Calculated properties

compound	space group	case	functional	remark	result	measured
In1 N8 Sc1 Y6	R$\bar{3}$m	-	LDA (VWN)	-	direction-averaged hole mass m$_{h}$ (harmonic mean) 0.633 m_0	-
cubic NbC	-	-	PBEsol	-	V/N 11.0 Å³/atom	volume 11.16 Å³/atom (diffraction)
PbTiBr6	-	sheet, +3.2% uniaxial strain along a shortest lattice vector, other dimensions held	HSE06	-	VBM depth below vacuum 7.25 eV	-
C3 N1 Ti4	R$\bar{3}$m	-3% biaxial strain in the (0001) plane, other dimensions held	CHGNet 0.3.0 (machine-learned potential)	-	E(ε) − E(0) 33.30 meV per atom; mean in-plane normal stress in the tension-positive convention -19.78 GPa	-
O4 Ti1 V1	Cmmm	-2% uniaxial strain along [001]	SevenNet-l3i5 (machine-learned potential)	-	V/N 10.5 Å³/atom	-
Cd1 O4 Zn3	Pm	-1.5% biaxial strain in the (001) plane	r2SCAN	-	m$_{e}$* 0.14 m_0	-
Al2 Co1 Mo1	P4/mmm	-	PBEsol	without LO-TO splitting	top zone-centre optical mode 373 cm-1	-
NdFeS3	Pm-3m	-	PET-OMat-S (machine-learned potential)	-	lowest q = 0 optical phonon frequency ν$_{opt}$ (minus sign if imaginary) -144.4 cm-1	-
Hg6 O7 Si2	C2/m	-0.8% uniaxial strain along [100]	PBE+D3(BJ)	-	cell parameter a 11.84 Å; lattice constant b 7.640 Å; unit-cell parameter c 6.105 Å; ρ$_{calc}$ 8.815 g cm⁻³; mean nearest-neighbour distance 1.854 Å; minimum first-shell distance around Si 1.626 Å	Hg6 O7 Si2 (C2/m): a = 11.755, b = 7.678, c = 5.991 Å (single crystal, single-crystal X-ray diffraction, on the paper's own axes); unstrained Hg6 O7 Si2 (edgarbaileyite, C2/m): density 9.11 g/cm³ (calculated from cell data, X-ray cell)
Hf2 O6 Ti1	P$\bar{3}$m1	on the lattice of Hf2ZrO6	PBE	-	direction-averaged hole mass m$_{h}$ (harmonic mean) 0.728 m_0	-
Hg1 Mg1 S2	P$\bar{4}$m2	-	PET-OMat-S (machine-learned potential)	-	bulk modulus K 52 GPa	-
C2 Hf1 Ta1	P4/mmm	-	PBE	-	V/N 11.8 Å³/atom	-
Sb2 Te3	R$\bar{3}$m	+1.5% uniaxial strain along [11-20], other dimensions held	LDA	-	E(ε) − E(0) 1.821 meV per atom; uniaxial tensile stress (negative in compression) 1.225 GPa	-
BaSc4Si3	P4/mmm	-	SevenNet-l3i5 (machine-learned potential)	-	formation energy per atom -0.49 eV/atom	-
Al2 Ba1 Hf1 O6	P4/mmm	at 20 GPa	PBEsol	without LO-TO splitting	top zone-centre optical mode 943 cm-1	-
WMoO6	P21/m	+1.5% uniaxial strain along [001]	PBE	-	E(ε) − E(0) 1.043 meV per atom; uniaxial tensile stress (negative in compression) 1.758 GPa	-
tetragonal perovskite SrRuO$_{3}$	I4/mcm	+1% biaxial strain in the (001) plane	PBE	-	total magnetic moment per atom 0.37 μB/atom	SrRuO3 (Pnma): net moment 0.324 μB/atom (roughly, extrapolated to 0 K, by SQUID magnetometry, on a single crystal)
Ga1 In2 Sb3	Cmc2$_{1}$	-	PET-OMat-S+D3(BJ) (machine-learned potential)	-	arithmetic mean of the Voigt and Reuss shear moduli 21.75 GPa; VRH Young's modulus 56.06 GPa	-
Nb1 P1	I4$_{1}$md	+1.5% biaxial strain in the (100) plane	PBE	without LO-TO splitting	top zone-centre optical mode 377 cm-1	unstrained Nb1 P1 (I41md): highest zone-centre phonon 391 cm⁻¹ (single crystal, Raman at room temperature)
Cl1 I1 Sb2 Te2	P3m1	-	PBE+D3(BJ)	-	single-crystal elastic constant C13 13.78 GPa; single-crystal elastic constant C33 30.11 GPa; single-crystal elastic constant C44 12.30 GPa; ν (Hill average) 0.259	-
Ge2 Pb1 Si16 Sn1	Pm	+4.5% biaxial strain in the (001) plane, other dimensions held	PBE	-	computed bandgap energy 0.00 eV	-
Se2 Ti1	-	2D form	r2SCAN	doubtful	E$_{vac}$ − E$_{F}$ 5.44 eV	-
Al7 B1 N8	Cm	-	PBEsol	-	direction-averaged hole mass m$_{h}$ (harmonic mean) 0.818 m_0	-
Al2 N1 P1	P$\bar{6}$m2	-	optB88-vdW	doubtful: it relaxed to a cell whose proportions differ from the given one's by over 8%	computed smallest valence-to-conduction band gap at the same k-point 1.253 eV	-